| Crystal | Space group | System | Functional | Result | measured |
|---|---|---|---|---|---|
| BiAlRuTe$_{5}$ | Pmn2$_{1}$ | - | r2SCAN+rVV10 | volume 30.2 Å³/atom | - |
| NaSrP(001) surface | P4/nmm | - | r2SCAN+rVV10 | surface energy 0.70 J/m2 | - |
| Fe$_{4}$Co$_{9}$Al$_{3}$ | Pm$\bar{3}$m | - | OFR2 | net magnetic moment 1.47 μB/atom | - |
| PbHg2F6 | Cmce | - | DFT (r2SCAN) | volume 15.3 Å³/atom | - |
| Li$_{7}$Mn$_{9}$Rh$_{7}$O$_{32}$ | R3m | element: Li | r2SCAN+U | volume that the loosest Li atom takes up 0.6 Å³; change of the cell's net moment with one Li atom removed -1 μB | - |
| BaMo$_{2}$O$_{6}$ | P4/m | - | PET-MAD, harmonic, on a structure that the potential relaxed and DFT didn't | lowest optical phonon at Γ (negative if imaginary) by a learned potential 41 cm⁻¹; highest phonon at Γ without the LO shift by a learned potential 676 cm⁻¹; lowest phonon among the waves that double the cell (negative if imaginary) by a learned potential 32 cm⁻¹; most imaginary phonon (negative, or 0 if there is none) by a learned potential 0 cm⁻¹; top of the phonon spectrum by a learned potential 777 cm⁻¹; mean phonon frequency by a learned potential 313 cm⁻¹ | - |
| CrCu$_{11}$ | P2/c | - | DFT (r2SCAN) | volume 11.7 Å³/atom | - |
| Mg2SiO4 | P-421m | - | DFT (r2SCAN) | volume 13.0 Å³/atom | Mg2SiO4 (Pnma): volume = 10.37 Å³/atom (295 K, diffraction) |
| MgGeBi$_{2}$(114) surface | I$\bar{4}$2d | - | r2SCAN+rVV10 | surface energy 0.53 J/m2 | - |
| Pt2FeGa | I4/mmm | - | DFT (r2SCAN) | bulk modulus 210 GPa | - |
| Fe$_{5}$B$_{2}$S(001) surface | I4/mcm | - | DFT (r2SCAN) | work function 4.56 eV | - |
| BaRu2O5 | Cmmm | - | DFT (r2SCAN) | formation energy -1.61 eV/atom | - |
| germanium diphosphide (GeP$_{2}$) | Pnma | - | DFT (r2SCAN) | net magnetic moment 0.00 μB/atom | - |
| TlPd$_{2}$TiO$_{5}$ | Cmmm | - | DFT (r2SCAN) | density 7.83 g/cm³; energy above competing phases 105 meV/atom; cohesive energy 4.74 eV/atom; states at Fermi level 0.21 per eV per atom | - |
| Sr2LuMn2FeO9 | P21/c | - | r2SCAN+U | largest atomic moment 3.88 μB; magnetisation 0.77 T; lead of parallel spins over the best other order 2 meV per magnetic atom | - |
| WFe | Pm-3m | - | DFT (r2SCAN) | volume 13.6 Å³/atom | - |
| RhSF | P6$_{3}$mc | - | hybrid DFT (HSE06) | calculated least direct gap 3.28 eV | - |
| LiHg4SbTe3 | P-43m | - | r2SCAN+rVV10 | shear modulus 13 GPa; Young's modulus 36 GPa | - |
| ZrMn$_{2}$Ir$_{3}$ | P$\bar{3}$m1 | - | DFT (r2SCAN) | shear modulus 108 GPa; Young's modulus 272 GPa | - |
| Sr$_{2}$ZnCoO$_{4}$ | Cmc2$_{1}$ | - | r2SCAN+U | calculated band gap 1.70 eV | - |
| Fe6Al2C | Fm-3m | (110) surface | DFT (PBEsol) | surface energy 2.69 J/m2 | - |
| InC | P$\bar{3}$ | - | r2SCAN+rVV10 | net magnetic moment 0.00 μB/atom | - |
| Sr$_{2}$Bi$_{2}$O$_{7}$ | Imma | - | G0W0 with spin-orbit coupling | calculated band gap 1.94 eV | - |
| Li2FeN2 | Ibam | (121) surface | DFT (PBEsol) | work function 3.29 eV | - |